According to LAK, KO₃Br (No. 160) has an enthalpy of formation of -0.8 eV/atom. In experiments on it, the formation enthalpy is -84.3 kcal/mol. According to r²SCAN, Na₃OCl (No. 221) ((001) biaxial strain, ε = +0.5%) has a volume of 18 Å³ per atom. In experiments on unstrained Na3OCl (Pm-3m), the volume is 18.18 Å³/atom (diffraction). According to GFN1-xTB (tight binding), GeC (R-3m) (+3% uniaxial strain along [1-100]) has a volume of 13 Å³ per atom. According to GGA-PBEsol, WB (P-6m2) has a mass per unit volume of 14.31 g/cm³, an avg. NN distance rNN of 2.269 Å, a lattice parameter along the a axis of 2.948 Å, a cell length c of 3.000 Å and an average of the 6 shortest interatomic distances from the B site of 2.269 Å. Measurements on WB (α, I41/amd) find a density of 15.744 g/cm³. According to PBE0@PBE, cubic BAs (F-43m) (-3% biaxial strain in the (001) plane) has a theoretical band gap Eg of 2.0 eV. Measurements on unstrained BAs (zincblende, F-43m) find a band gap of 1.82 eV. According to r²SCAN, LaAlGe (No. 109) ((001) biaxial strain, ε = +1.2%) (remark: doubtful) has a density of states within about 0.2 eV of the Fermi energy of 0.224 states/eV per atom. At the PET-MAD-S 1.6 (machine-learned potential) level, GaB₂P₃ (No. 156) shows a min. optical phonon freq. at Γ (imag. as negative) of 113.0 1/cm. At the RPBE level, Pt2Si (I4/mmm) shows a density of states within about 0.2 eV of the Fermi energy of 0.258 states/eV per atom and a ⟨vF⟩ of 10.40 10⁵ m/s.